formula; space group; system; theory; remark; result; experiment
Li9 N2 P1; R-3m, rhombohedral; -; DFT-LDA; doubtful: it includes the strain energy of another functional's geometry; energy of formation -0.53 eV per atom; -
hcp scandium; P63/mmc, hexagonal; -; DFT-LDA; -; density of states within about 0.4 eV of the Fermi level 1.653 states/eV per atom; -
Fe2 Mn1 Ni1; P4mm, tetragonal; -; GGA-PBEsol; -; volume 11.1 Å³ per atom; -
Cd1 Mg2 O4 Zn1; Cm, monoclinic; neutral Zn vacancy (VZn) (site 1 of 2), 32-atom supercell; GGA-PBE; -; "net spin moment of the cell 1.943 μB; largest spin moment on one atom 0.294 μB"; -
Ga6 N5 P1; Cm, monoclinic; -; SevenNet-l3i5 (machine-learned potential); -; volume 12.9 Å³ per atom; -
ordered Cs0.5Na0.5F; R-3m, rhombohedral; -; GGA-PBE; doubtful; hole mass (harmonic mean over directions) 2.279 m_e; -
4Hb-tantalum diselenide; P63/mmc, hexagonal; -; r²SCAN+D3(BJ); -; volume 21.9 Å³ per atom; volume 21.67 Å³/atom (diffraction)
chromium(III) fluoride (CrF3); R-3c, rhombohedral; -; PBEsol+U; -; largest spin moment on one atom 2.876 μB; ordered moment 3 μB (for Cr, 4.2 K)
geikielite (magnesium titanate); R-3, rhombohedral; -; GGA-PBE; -; theoretical band gap 3.62 eV; band gap 3.7 eV (298 K)
ordered Hf0.5Ti0.5O2(100); I-4m2, tetragonal; 3.9-Å-thick slab; optB88-vdW; -; ionization potential 7.50 eV; -
CoFe; Cmmm; (010) surface, 4.0 Å film; GGA-PBE; -; net moment 2.36 μB per atom; -
ordered Mg0.5Zn0.5O; Pmc21, orthorhombic; -; GGA-PBEsol; -; "lattice constant a 3.272 Å; lattice constant b 5.613 Å; lattice constant c 5.163 Å"; -
RhIrO4; Pmn21; -; r²SCAN; -; density of states within about 0.4 eV of the Fermi level 0.496 states/eV per atom; -
In5GaP5Sb; P3m1; Se substituting for P (site 3 of 5), 20% Se; optB88-vdW; -; theoretical gap between filled and empty levels 0.000 eV; -
Mg1 O6 Zn5; P3m1, trigonal; neutral Zn vacancy (VZn) (site 5 of 5), 36-atom supercell; PBEsol+D3(BJ); doubtful: the moment doesn't fit the electron count, so bands are partly filled on this k-mesh; "net spin moment of the cell 1.745 μB; largest spin moment on one atom 0.380 μB"; -
Ge3 La1 Rh1(100); I4mm, tetragonal; 6.7-Å-thick slab; r²SCAN; -; work function 3.99 eV; -
O1 S3 Yb4; Pm-3m, cubic; -; GGA-PBE; doubtful; "density 8.354 g/cm³; mean distance to the nearest neighbour 2.714 Å; lattice constant a 5.428 Å; mean distance from O to its 6 nearest neighbours 2.714 Å; mean distance from S to its 6 nearest neighbours 2.714 Å"; -
Mo2 Re1 S8 W1; Pm, monoclinic; 2D form, 2L; GGA-PBEsol; -; density of states within about 0.2 eV of the Fermi level 0.398 states/eV per atom; -
ordered Mg0.5Cd0.5S(11-20); P3m1, trigonal; 6.1-Å-thick slab; DFT-LDA; -; ionization potential 6.32 eV; -
ordered Ta0.5Nb0.5Te4; P422, tetragonal; -; SevenNet-0 (machine-learned potential); -; volume 30.6 Å³ per atom; -
MoReS4; Cm; sheet, 2 layers; GGA-PBE; -; density of states within about 0.2 eV of the Fermi level 0.475 states/eV per atom; -
sodium yttrium oxide (NaYO2); R-3m, rhombohedral; (11-20)-oriented surface, 3.4-Å-thick slab; GGA-PBE; -; electron affinity 1.72 eV; -
Al2NP; R3m; Ge substituting for P, 1 in 7; GGA-PBEsol; doubtful: it includes the strain energy of another functional's geometry; substitution energy 2.10 eV; -
FeB-type YNi; Pnma; -; r²SCAN; -; density of states within about 0.2 eV of the Fermi level 0.686 states/eV per atom; -